compound  space group  case  method  result  experiment
RuPtNi2Ge4  Pm  -  revPBE  atomic volume 15.5 Å³/atom  -
LaThAg4  P6/mmm  (1+1) SL  r2SCAN+D3(BJ)  atomic volume 23.1 Å³/atom  -
HfNb2TiSi8  Amm2  -  DFT (PBEsol)  lattice parameter a 7.189 angstrom; length of lattice vector b 3.565 angstrom; length of lattice vector c 13.85 angstrom; crystal density 5.959 g/cm³; mean nearest-neighbor separation 2.510 angstrom; mean nearest-neighbour (NN) distance of niobium for a coordination number of 10 2.703 angstrom  -
rock salt TiN  Fm-3m  -  MACE-MPA-0 (machine-learned potential)  atomic volume 9.5 Å³/atom  volume = 9.49 Å³/atom (diffraction)